Within r²SCAN+rVV10, cubic Tl3TaSe4 (#217) is found to have an atomic volume of 30.5 Å³/atom. Within r2SCAN meta-GGA, monoclinic SrLaMnTaO6 (#4) is found to have a shear modulus of elasticity of 65 GPa and a Young's modulus E of 169 GPa. hexagonal KGeAs (#186) was studied in r2SCAN meta-GGA, where its K0 equals 36 GPa. tetragonal ZrTaN2 (#123) was studied in DFT-LDA, where its K0 equals 328 GPa. Within RPBE, a (010)-oriented surface of orthorhombic K2Cu5Te5 (#63) (slab: large) (remark: relaxed again to a volume 9% larger than its try's) is found to have an E_ads(O) from RPBE of 1.317 eV. monoclinic Co3In2O8 (#12) (double counting: following, kelvin: 600) was studied in r²SCAN+DMFT at 600 K, where its share of the density of states projected onto magnetic ions at the poorer gap edge in dynamical mean-field theory (0 if there is no gap or a wide band sets it) equals 0.00 %. Within r²SCAN+U, triclinic Li12Fe4(HPO4)3(NO3)(PO4)4(OH) (#1) is found to have a D_calc of 3.05 g/cm³ and an E_compound − E_competing phases of 108 meV/atom. A (210)-oriented surface of rocksalt InAs was studied in r2SCAN meta-GGA, where its workfunction equals 4.59 eV. In experiments on InAs (phase not stated), the work function is 4.5 eV (2e+17 carriers per cm³, 4 K, electron field emission). The (101) surface of MnGa2 (P-1) was studied in r2SCAN meta-GGA, where its workfunction equals 4.30 eV. A (11-20)-oriented surface of rhombohedral ZnAlAsS (#160) was studied in HSE06, as a correction to r²SCAN+rVV10, where its ionization energy (HSE06) equals 5.82 eV and its E_vac − E_CBM (HSE06, most stable face) equals 3.48 eV. Within r2SCAN meta-GGA, B2 ScZn (#221) (elements: metals) is found to have a minimum swap energy ΔE_swap over pairs of unlike atoms of 2.12 eV. Ti8H (P-3m1) was studied in r2SCAN meta-GGA, where its ΔHf equals -0.05 eV per atom. A (114)-oriented surface of tetragonal AuSn5Se4 (#139) was studied in r²SCAN+rVV10, where its workfunction equals 3.95 eV. Within HSE06 hybrid DFT, Sr2LaSbO6 (P21/c) is found to have a calculated band gap Eg of 5.52 eV. Within r2SCAN meta-GGA, trigonal Ba7CdTa32O88 (#149) is found to have a magnetization M of 0.00 μB per atom. Within r²SCAN+rVV10, a (10-11)-oriented surface of rhombohedral AlSbO3 (#160) (remark: may be polar) is found to have a γ_surf of 1.37 J m-2. orthorhombic Y2CuGe (#38) was studied in r2SCAN meta-GGA, where its shear modulus of elasticity equals 50 GPa and its Young's modulus E equals 123 GPa. Within r²SCAN+U, orthorhombic NiTeO3 (#62) is found to have a maximum local magnetic moment of 1.70 μB, a saturation magnetisation μ_0M_s of 0.00 T and an energy by which FM order is favored over the best competing order of -24 meV per magnetic atom. Experiment gives it an ordered moment of 1.88 μB (for Ni, along b, 2.5 K, neutron powder diffraction). Within the study of adsorption in HSE06 (starting from r²SCAN's structures), a (11-21)-oriented surface of C40 TaGe2 is found to have a HSE06 ΔE_ads(H) of -0.36 eV, a HSE06 ΔE_ads(S) of -1.50 eV and an E_ads(H) − E_ads(S) (HSE06) of 1.14 eV. rhombohedral Pd4Al3Ge (#146) was studied in r2SCAN meta-GGA, where its calculated band gap Eg equals 0.00 eV. A (100)-oriented surface of B1 HoTe was studied in r2SCAN meta-GGA, where its γ_surf equals 0.30 J m-2. monoclinic GaMoO3 (#11) was studied in r²SCAN+U+rVV10, where its shear modulus of elasticity equals 51 GPa and its Young's modulus E equals 134 GPa. rhombohedral Ca3Al2O6 (#148) was studied in HSE06 hybrid DFT, where its ΔHf equals -3.04 eV per atom. Experiment gives Ca3Al2O6 (Pa-3) a formation enthalpy of -3587.8 kJ/mol (298.15 K). Within r²SCAN+rVV10, tetragonal ZnIn2SnSb4 (#82) is found to have a K0 of 48 GPa.